Simulation summary

formula & symmetry & system & functional & remark & result & experiment \\
\hline
S (sulfur) & Pm-3m & +1.5% uniaxial strain along [111] & PBE & doubtful: the k-mesh, or the interpolation on it, may be too coarse & lattice constant a 2.577 Å; volumetric mass density 3.111 g/cm³; average nearest-neighbour interatomic distance 2.577 Å; minimum first-shell coordination distance d$_{min}$ of S 2.577 Å; longest center-to-vertex distance in the S coordination polyhedron 2.577 Å; average strain perpendicular to the loading direction -0.763 % & unstrained S (S8 molecular solid, Fddd): density 2.07 g/cm³ (298 K) \\
FePtNi$_6$ & Fm-3m & -4.5% uniaxial strain along [111], other dimensions held & PBEsol & - & total magnetic moment per atom 0.86 μB/atom & - \\
FeCoNi$_2$B$_4$ & Pm & - & LDA & - & computed E$_{gap}$ 0.00 eV & - \\
Sn$_4$Cd$_2$Se$_3$Te$_3$ & P2/m & at 4 GPa & r²SCAN & - & average volume per atom 26.7 Å³ per atom & - \\
HgMg$_2$Te$_3$ & P3m1 & - & PBE+D4 & doubtful: it includes the strain energy of another functional's geometry & ΔE$_f$ -0.58 eV atom⁻¹ & - \\
MoSeTe & - & freestanding sheet, +2.4% biaxial strain in its plane & Stillinger-Weber (force field) & without LO-TO splitting & highest-frequency Γ mode without LO–TO splitting 379 cm⁻¹ & - \\
YNbO4 & I-4m2 & - & LAK & - & computed E$_{gap}$ 2.44 eV & YNbO4 (monoclinic fergusonite, C2/c): band gap 4.56 eV (powder, 300 K, diffuse reflectance) \\
Al$_2$B$_2$N$_3$P & P-6m2 & - & PBE+D3(BJ) & - & lattice constant a 3.034 Å; c-axis lattice parameter 12.79 Å; volumetric mass density 2.420 g/cm³; average nearest-neighbour interatomic distance 1.752 Å & - \\
In2Ga2PSbAs2 & C2 & - & PBE & - & average volume per atom 27.2 Å³ per atom & - \\
YScGaN$_3$ & I4mm & on the lattice of YScInN3 & MACE-MPA-0 (machine-learned potential) & - & lowest zone-center optical phonon frequency (negative if imaginary) -243.2 cm⁻¹ & - \\
TiVC2 & R-3m & -1% biaxial strain in the (11-20) plane & PET-OMAD-S (machine-learned potential) & - & energy relative to the unstrained structure 3.076 meV atom⁻¹; direction-averaged in-plane stress σ$_{ip}$ (positive for tension) -5.426 GPa & - \\
Ta2Zr3MoC6 & P3m1 & - & PBEsol & - & ΔE$_f$ -0.71 eV atom⁻¹ & - \\
Al$_2$PAs & R3m & - & PBE & - & lowest zone-center optical phonon frequency (negative if imaginary) 64.20 cm⁻¹ & - \\
monoclinic GaAlO3 & C2/m & +3.6% shear strain between [010] and [001] & PBEsol & - & energy relative to the unstrained structure 2.328 meV atom⁻¹; tangential stress 2.033 GPa & - \\
Li$_5$NiOF$_5$ & P4/mmm & - & r²SCAN & - & largest local magnetic moment (spin contribution) 1.630 Bohr magnetons & - \\
Cr6FeNi & Pm-3 & - & SevenNet-l3i5 (machine-learned potential) & - & lowest zone-center optical phonon frequency (negative if imaginary) 122.4 cm⁻¹ & - \\
Zn$_3$S$_2$Se & I-4m2 & - & Stillinger-Weber (force field) & - & average volume per atom 20.9 Å³ per atom & - \\
SnSi$_5$C$_2$Ge$_4$ & Pm & - & PW91 & - & computed E$_{gap}$ 0.00 eV & - \\
Pb$_3$ZrTi$_2$O$_9$ & Pmm2 & - & r²SCAN & - & computed direct gap E$_g$,dir 2.664 eV & - \\
W$_2$MoS$_4$Se$_2$ & Cm & - & GFN1-xTB (tight binding) & - & computed E$_{gap}$ 1.46 eV & - \\
Hf3ZrSe8 & - & sheet, +1.5% uniaxial strain along a shortest lattice vector & PBE & - & m$_h$* (harmonic average over directions) 0.179 m_e; energy relative to the unstrained structure 1.751 meV atom⁻¹; σ$_{2D}$ (uniaxial, tensile positive) 0.940 N/m & - \\
scheelite-type hafnium germanate & - & - & r²SCAN & - & m$_e$* 0.78 m_e & - \\
LuOBiS$_2$ & P4/nmm & on the lattice of LaOBiS2 & HSE06 & - & computed E$_{gap}$ 1.31 eV & - \\
HFeS2 & Cmcm & - & LDA & doubtful & density of states N(E) averaged over approximately E$_F$ ± 0.2 eV 0.750 states/eV per atom & - \\
Nb$_2$O$_5$ (niobium pentoxide) & Cmmm & +2.4% uniaxial strain along [100], other dimensions held & PBE & - & average nearest-neighbour interatomic distance 1.960 Å; minimum first-shell coordination distance d$_{min}$ of Nb 1.925 Å; longest center-to-vertex distance in the Nb coordination polyhedron 2.247 Å & - \\
TiRuIr$_2$O$_8$ & Pmmm & - & PBEsol & - & density of states N(E) averaged over approximately E$_F$ ± 0.4 eV 0.528 states/eV per atom & - \\
Pb$_2$TiRuO$_6$ & Pmm2 & -1.6% biaxial strain in the (001) plane & PBE & - & largest local magnetic moment (spin contribution) 0.276 Bohr magnetons; energy relative to the unstrained structure 4.365 meV atom⁻¹; direction-averaged in-plane stress σ$_{ip}$ (positive for tension) -3.352 GPa & - \\
η-AuSn4 & Ccce & +0.5% biaxial strain in the (001) plane & PBEsol+D3(BJ) & - & density of states N(E) averaged over approximately E$_F$ ± 0.2 eV 0.455 states/eV per atom & - \\
PtLiSi & F-43m & +1% biaxial strain in the (001) plane & MACE-MPA-0 (machine-learned potential) & - & lowest zone-center optical phonon frequency (negative if imaginary) 233.5 cm⁻¹ & - \\
GaAl$_2$Sb$_2$As & Imm2 & - & PET-OMat-S (machine-learned potential) & - & lowest zone-center optical phonon frequency (negative if imaginary) 64.32 cm⁻¹ & - \\
Cs$_2$Pb$_2$F$_3$Br$_3$ & Pmm2 & - & LDA & doubtful: it includes the strain energy of another functional's geometry & ΔE$_f$ -2.01 eV atom⁻¹ & - \\
Cu$_5$NiSn$_2$ & Amm2 & -3% biaxial strain in the (010) plane, other dimensions held & r²SCAN & - & average nearest-neighbour interatomic distance 2.543 Å; minimum first-shell coordination distance d$_{min}$ of Cu 2.510 Å; longest center-to-vertex distance in the Cu coordination polyhedron 2.876 Å & - \\